Computed values

[PBE+D3(BJ)] Bi1 Sb3 Te6 (Cm, monoclinic), under biaxial strain of +2% in the (100) plane (remark: doubtful): electronic density of states near the Fermi level (within about 0.2 eV) = 0.045 states/eV per atom
[r2SCAN] Cd2 Hg1 S6 Zn3 (P3m1, trigonal): density = 5.006 g cm⁻³, mean distance to the closest neighbouring atom = 2.399 Å, length of lattice vector a = 3.970 Å, unit-cell parameter c = 19.78 Å, average nearest-neighbor distance at the 4-coordinate Cd site = 2.512 Å
[GFN1-xTB (tight binding)] TiS2 (titanium disulfide) (I-42d, tetragonal), at 1 GPa (remark: doubtful: it relaxed to a cell whose proportions differ from the given one's by over 8%): hole conductivity effective mass (directional harmonic mean) = 2.611 m_e
[PBEsol] TiSiO4 (P2), +3% uniaxial strain along [001]: distance from O to its farthest first-shell neighbor = 1.809 Å, avg. transverse strain ε_T = -0.351 %
[MACE-MPA-0 (machine-learned potential)] C4 Si3 Ti1 (P-4m2, tetragonal): G_VRH = 90.44 GPa, polycrystalline Young's modulus (Hill) = 232.6 GPa, elastic stiffness constant C11 = 352.3 GPa, elastic stiffness constant C12 = 33.77 GPa, elastic stiffness constant C13 = 143.1 GPa, elastic stiffness constant C33 = 291.3 GPa
[r2SCAN] KLaZr2O6 (Amm2) (remark: doubtful: it includes the strain energy of another functional's geometry): formation energy = -3.48 eV per atom
[PBE] WMoN2 (P-3m1), +1% biaxial strain in the (0001) plane, other dimensions held: electronic density of states near the Fermi level (within about 0.2 eV) = 0.456 states/eV per atom, average Fermi velocity = 7.079 10⁵ m/s, elastic strain energy = 4.405 meV/atom, avg. in-plane stress (+ = tension) = 7.651 GPa
[r²SCAN+D3(BJ)] BPS4 (boron thiophosphate) (I222, orthorhombic), under biaxial strain of +3.6% in the (001) plane: mean atomic volume = 22.3 Å^3/atom [expt.: unstrained BPS4 (I222): volume 22.15 Å³/atom (diffraction)]
[r2SCAN] Al1 As1 In1 P1 (R3m, rhombohedral): mean atomic volume = 24.3 Å^3/atom
[PBE] Si1 Sn9 (R3m, rhombohedral) (remark: doubtful: it includes the strain energy of another functional's geometry): formation energy = 0.08 eV per atom
[PBE] Ta3Mn4C7 (Cmcm): mean atomic volume = 9.8 Å^3/atom
[HSE06@PBE] HfGeO4 (hafnium germanate) (Cmmm, orthorhombic), under biaxial strain of -1.5% in the (001) plane: calculated smallest direct gap = 3.623 eV
[MACE-MPA-0+D3(BJ) (machine-learned potential)] GaAlP2 (Cm), Cm order with 44% unlike pairs: formation energy = -0.49 eV per atom
[LDA] Bi1 Ge1 Sb1 Se4 (R3m, rhombohedral), under biaxial strain of +0.75% in the (0001) plane: mean atomic volume = 23.7 Å^3/atom
[PBEsol+D3(BJ)] 2H delafossite copper aluminum oxide, under biaxial strain of +2.4% in the (0001) plane: static dielectric constant κ = 9.6 [expt.: unstrained CuAlO2 (R-3m): static permittivity 9.3 (single crystal, in the basal plane, infrared reflectance and fringe fit)]
[r2SCAN] Be2 F6 Zn1 (C222, orthorhombic), under biaxial strain of +0.8% in the (001) plane: length of lattice vector a = 5.040 Å, unit-cell edge length b = 9.435 Å, unit-cell parameter c = 5.646 Å, density = 2.442 g cm⁻³, mean distance to the closest neighbouring atom = 1.585 Å, shortest Be–neighbor distance in the first coordination shell = 1.544 Å